Simulation summary

cesium calcium magnesium arsenide Cs2CaMgAs2 (space group Ibam, No. 72)
functional: r²SCAN+rVV10
atomic volume: 33.1 Å^3/atom

Na5SiP3 (space group P2_1/c, No. 14)
functional: DFT (r2SCAN)
atomic volume: 20.8 Å^3/atom

Cu3B7O13I boracite
functional: r²SCAN+U
atomic volume: 9.0 Å^3/atom
experiment: volume = 9.05 Å³/atom (diffraction)

iron phosphate (FePO4) (space group P-1, No. 2)
functional: r²SCAN+U
atomic volume: 13.0 Å^3/atom
experiment: FePO4 (P3121): volume = 13.66 Å³/atom (293 K, diffraction)

sodium silver indium fluoride NaAg2InF6 (space group P2_1/c, No. 14)
functional: DFT (r2SCAN)
atomic volume: 14.1 Å^3/atom

intermetallic Zr4FePt (space group P4/mcc, No. 124)
functional: DFT (r2SCAN)
atomic volume: 19.8 Å^3/atom

Ba4VN4 (space group P-1)
functional: DFT (r2SCAN)
atomic volume: 22.8 Å^3/atom

potassium neptunium tin bromide KNpSnBr6 (space group P-31c, No. 163)
functional: r²SCAN+U
atomic volume: 39.1 Å^3/atom

intermetallic Mg2Cu3Ga4 (space group Fmmm, No. 69)
functional: DFT (r2SCAN)
atomic volume: 15.4 Å^3/atom

Ag2MnPdCl6 (space group R3)
functional: r²SCAN+U
atomic volume: 22.0 Å^3/atom

BaCu2SnGe (space group P4/nmm)
functional: DFT (r2SCAN)
atomic volume: 21.6 Å^3/atom

intermetallic Zr6CoGa2 (space group P-62m, No. 189)
functional: DFT (r2SCAN)
atomic volume: 19.8 Å^3/atom

In2U3Se6 (space group C2/m)
functional: r²SCAN+rVV10
atomic volume: 31.2 Å^3/atom

barium palladium gallium phosphide Ba2Pd6GaP (space group R-3m, No. 166)
functional: DFT (r2SCAN)
atomic volume: 21.1 Å^3/atom

PrRbHP3O10 (space group P-1, No. 2)
functional: DFT (r2SCAN)
atomic volume: 14.0 Å^3/atom

intermetallic V2WPt5 (space group Pbam, No. 55)
functional: DFT (r2SCAN)
atomic volume: 14.8 Å^3/atom

CrPt9Al2 (space group P4/mmm)
functional: DFT (r2SCAN)
atomic volume: 14.8 Å^3/atom

indium plutonium oxide In6PuO12 (space group R-3, No. 148)
functional: r²SCAN+U
atomic volume: 12.8 Å^3/atom

RbSbSO4F2 (space group Pna2_1, No. 33)
functional: DFT (r2SCAN)
atomic volume: 16.1 Å^3/atom
experiment: volume = 15.97 Å³/atom (diffraction)

La3Y2 (space group P-3m1)
functional: DFT (r2SCAN)
atomic volume: 35.9 Å^3/atom

intermetallic Sc6Ir5Pd (space group Cmmm, No. 65)
functional: DFT (r2SCAN)
atomic volume: 16.8 Å^3/atom

intermetallic Ca5RhPd4 (space group P4/mmm, No. 123)
functional: DFT (r2SCAN)
atomic volume: 21.0 Å^3/atom

intermetallic TaFeRhAl (space group F-43m, No. 216)
functional: DFT (r2SCAN)
atomic volume: 14.1 Å^3/atom

Y8As3Se5 (space group R-3m, No. 166)
functional: DFT (r2SCAN)
atomic volume: 24.3 Å^3/atom

intermetallic Sc2CoRhGa4 (space group Amm2, No. 38)
functional: DFT (r2SCAN)
atomic volume: 16.0 Å^3/atom

C13H9BrF5N (space group Pc, No. 7)
functional: r²SCAN+rVV10
atomic volume: 11.3 Å^3/atom

TiVP2O8 (space group P1, No. 1)
functional: r²SCAN+U
atomic volume: 12.2 Å^3/atom

intermetallic Rh2Ga9 (space group Pc, No. 7)
functional: DFT (r2SCAN)
atomic volume: 16.3 Å^3/atom
experiment: volume = 16.40 Å³/atom (diffraction)

rubidium silver fluoride Rb6AgF12 (space group R-3, No. 148)
functional: DFT (r2SCAN)
atomic volume: 21.6 Å^3/atom

RbCs2Sb2Cl9 (space group P-3m1, No. 164)
functional: r²SCAN+rVV10
atomic volume: 31.7 Å^3/atom

indium titanium chloride InTi2Cl8 (space group C2/m, No. 12)
functional: r²SCAN+U+rVV10
atomic volume: 30.0 Å^3/atom

intermetallic TiRh2Zn (space group P4/mmm, No. 123)
functional: DFT (r2SCAN)
atomic volume: 13.9 Å^3/atom